SmCuO2 (R-3m): calculated and measured properties

### Volume
| source | value | notes |
|---|---|---|
| lab | 16.51 Å³/atom | diffraction |
| r2SCAN+U+rVV10 | 16.36 Å³/atom | calculated |
| r2SCAN+rVV10 | 16.38 Å³/atom | calculated |
| MACE-MPA-0 (machine-learned potential) | 16.83 Å³/atom | calculated |
| r²SCAN | 16.47 Å³/atom | calculated |
| r2SCAN+U | 16.52 Å³/atom | calculated |
| N12 | 16.37 Å³/atom | calculated |
| GGA-PBEsol | 16.06 Å³/atom | calculated |
| HSE | 16.53 Å³/atom | calculated |

### Lattice constant c
| source | value | notes |
|---|---|---|
| lab | 17.078 Å | powder XRD |
| lab | 17.08 Å | diffraction |
| GGA-PBEsol | 16.81 Å | calculated |

### Lattice constant a
| source | value | notes |
|---|---|---|
| lab | 3.663 Å | delafossite |
| GGA-PBEsol | 3.638 Å | calculated |